Calculated properties

HSE06@PBE gives Cd2Zn2S3Se (P3m1) a calculated widest gap near the Fermi level of 2.181 eV and a calculated gap between filled and empty levels of 2.181 eV.

DFT-PBE predicts that Li4PbSe2I2 (P4/mmm, no. 123) has a calculated widest gap near the Fermi level of 0.824 eV and a calculated gap between filled and empty levels of 0.824 eV.

WC predicts that an Ag dopant on a Mg site (Ag_Mg) in cubic magnesium germanide (substituted fraction x = 1/32) has a calculated widest gap near the Fermi level of 0.347 eV and a calculated gap between filled and empty levels of 0.000 eV. In the lab, undoped Mg2Ge (Fm-3m) shows a band gap of 0.57 eV (optical indirect gap).

HSE06@PBE predicts that neutral Se on the S site (Se_S) (next to 1 Hg and 3 Zn) in Hg2Zn3S4Se (Cm, no. 8) (30-atom host supercell) has a calculated widest gap near the Fermi level of 1.274 eV and a calculated gap between filled and empty levels of 1.274 eV.

HSE06@PBE predicts that calcite-type aluminum orthoborate has a calculated widest gap near the Fermi level of 7.794 eV and a calculated gap between filled and empty levels of 7.794 eV.

DFT-PBE predicts that a neutral vacancy on the O sublattice (V_O) in aluminum oxide (R-3, no. 148) (40-atom host supercell) has a calculated widest gap near the Fermi level of 3.841 eV and a calculated gap between filled and empty levels of 3.841 eV. Measurements on undoped Al2O3 (phase not stated) find a band gap of 9.0 eV (approximate).

DFT-r2SCAN predicts that a Ge dopant on an Al site (Ge_Al) (site 1 of 3) in YAl3O6 (R3, no. 146) (dopant: Ge, 16.7%) has a calculated widest gap near the Fermi level of 2.304 eV and a calculated gap between filled and empty levels of 0.415 eV.

DFT-PBEsol gives C5Si (P3m1, no. 156) (biaxial ε_∥ = +0.75% in (0001) ∥ {111}_cubic) a calculated widest gap near the Fermi level of 1.147 eV and a calculated gap between filled and empty levels of 1.147 eV.

HSE06@PBE gives Zr substituting for Al (next to 2 Br, 1 Cl and 1 P) in Al2PCl2Br (P2/m) (1 in 8) a calculated widest gap near the Fermi level of 1.334 eV, a calculated gap between filled and empty levels of 1.086 eV, a net spin moment of the cell of 1 μB and a largest spin moment on one atom of 0.504 μB.

DFT-HSE06 predicts that InGaP2 (P3m1, no. 156) has a calculated widest gap near the Fermi level of 1.630 eV and a calculated gap between filled and empty levels of 1.630 eV. In experiments on InGaP2 (alloy, F-43m), the band gap is 1.9 eV (295 K).

HSE06@PBE gives W3MoS5Se3 (Pm, no. 6) a calculated widest gap near the Fermi level of 1.435 eV and a calculated gap between filled and empty levels of 1.435 eV.

DFT (LDA) gives Cl substituting for O (site 2 of 6) in MgZn5O6 (P3m1) (1 in 18) a calculated widest gap near the Fermi level of 0.911 eV and a calculated gap between filled and empty levels of 0.000 eV.

RPBE+D3 predicts that a N dopant on a C site (N_C) (4-fold site) in PbSi4C5 (I-4, no. 82) (dopant: N, 20%) has a calculated widest gap near the Fermi level of 2.212 eV and a calculated gap between filled and empty levels of 0.000 eV.

PBE+D3(BJ) gives an Al dopant on a Si site (Al_Si) in SiSSe (P3m1, no. 156) (substituted fraction x = 1/9) (remark: doubtful: the moment doesn't fit the electron count, so bands are partly filled on this k-mesh) a calculated widest gap near the Fermi level of 0.544 eV and a calculated gap between filled and empty levels of 0.000 eV.

PBE+D3(BJ) gives a Nb dopant on a W site (Nb_W) (site 4 of 4) in W4S5Se3 (P3m1, no. 156) (substituted fraction x = 1/12) a calculated widest gap near the Fermi level of 0.253 eV and a calculated gap between filled and empty levels of 0.000 eV.

DFT-HSE06 gives a B dopant on a C site (B_C) (next to 4 Si) in SnSi4C5 (I-4, no. 82) (substituted fraction x = 1/20) (remark: doubtful: the moment doesn't fit the electron count, so bands are partly filled on this k-mesh) a calculated widest gap near the Fermi level of 1.921 eV, a calculated gap between filled and empty levels of 0.000 eV, a net spin moment of the cell of 0.748 μB and a largest spin moment on one atom of 0.099 μB.

DFT-PBE predicts that ScInCS (P3m1, no. 156) has a calculated widest gap near the Fermi level of 1.039 eV and a calculated gap between filled and empty levels of 1.039 eV.

DFT (LDA) predicts that a Cd dopant on an Al site (Cd_Al) (site 3 of 4) in InAl2N3 (P3m1, no. 156) (substituted fraction x = 1/12) has a calculated widest gap near the Fermi level of 1.206 eV and a calculated gap between filled and empty levels of 0.000 eV.

DFT-PBEsol predicts that a neutral vacancy on the Sc sublattice (V_Sc) (site 1 of 3) in Sc5InN6 (P-3m1, no. 164) (36-atom host supercell) (remark: doubtful: the moment doesn't fit the electron count, so bands are partly filled on this k-mesh) has a calculated widest gap near the Fermi level of 0.792 eV and a calculated gap between filled and empty levels of 0.000 eV.

RPBE gives a neutral vacancy on the Sb sublattice (V_Sb) in Al2AsSb (P-4m2, no. 115) (32-atom host supercell) a calculated widest gap near the Fermi level of 0.485 eV and a calculated gap between filled and empty levels of 0.000 eV.

PBEsol+D3 gives lithium nitride hydride (I41/a, no. 88) a calculated widest gap near the Fermi level of 2.037 eV and a calculated gap between filled and empty levels of 2.037 eV.

HSE06@PBE predicts that seifertite (SiO2) (Pbcn) has a calculated widest gap near the Fermi level of 7.312 eV and a calculated gap between filled and empty levels of 7.312 eV. Experimentally, SiO2 (quartz, P3121) has a band gap of 9.0 eV (approximate).

revTPSS gives MgZnO2 (P3m1, no. 156) a calculated widest gap near the Fermi level of 1.727 eV and a calculated gap between filled and empty levels of 1.727 eV. As measured, MgZnO2 (alloy, P63mc) has a band gap of 4.5 eV (film).

mBJ predicts that MgZn4O5 (Cm) has a calculated widest gap near the Fermi level of 2.926 eV and a calculated gap between filled and empty levels of 2.926 eV. Experimentally, Zn0.8Mg0.2O (alloy, wurtzite, P63mc) has an optical gap of 3.75 eV (film, 300 K, nominal composition, Mg fraction 0.1725 by EDX, Tauc plot of absorption).

DFT-PBE predicts that a neutral N vacancy (next to 3 Si and 1 Sn) in SnGeSi4N8 (R3m) (28-atom cell) has a calculated widest gap near the Fermi level of 0.637 eV and a calculated gap between filled and empty levels of 0.000 eV.

PBEsol0 predicts that In3GaSe2S2 (P3m1, no. 156) has a calculated widest gap near the Fermi level of 1.990 eV and a calculated gap between filled and empty levels of 1.990 eV.

PBE0@PBE gives a Ga dopant on an Al site (Ga_Al) (site 2 of 2) in In2AlN3 (P3m1, no. 156) (substituted fraction x = 1/6) a calculated widest gap near the Fermi level of 1.724 eV and a calculated gap between filled and empty levels of 1.724 eV.

DFT-r2SCAN gives an O dopant on a N site (O_N) (site 2 of 4) in Ge2SiN4 (P21/m, no. 11) (dopant: O, 6.25%) a calculated widest gap near the Fermi level of 2.521 eV and a calculated gap between filled and empty levels of 0.000 eV.

HSE03 predicts that CrTaO4 (Cmmm) (under -3% of biaxial strain in the (001) plane ({001} on the underlying tetragonal axes)) has a calculated widest gap near the Fermi level of 1.966 eV, a calculated gap between filled and empty levels of 1.966 eV and a largest spin moment on one atom of 2.894 μB. Experimentally, unstrained CrTaO4 (alloy, P42/mnm) has a band gap of 2.82 eV (UV-vis diffuse reflectance).

PBE+D3 gives a neutral vacancy on the Se sublattice (V_Se) (site 2 of 2) in gamma-gallium(II) selenide (R3m, no. 160) (52-atom host supercell) a calculated widest gap near the Fermi level of 0.649 eV and a calculated gap between filled and empty levels of 0.649 eV. When undoped GaSe (R3m) is measured, the band gap is 2.0 eV.

HSE06@PBE gives a B dopant on a C site (B_C) in LiC (Immm, no. 71) (substituted fraction x = 1/16) (remark: doubtful) a calculated widest gap near the Fermi level of 2.026 eV.

PBE0@PBE gives a S dopant on a N site (S_N) in Sr2CN2Cl2 (C2/m, no. 12) (dopant: S, 25%) (remark: doubtful) a calculated widest gap near the Fermi level of 2.775 eV.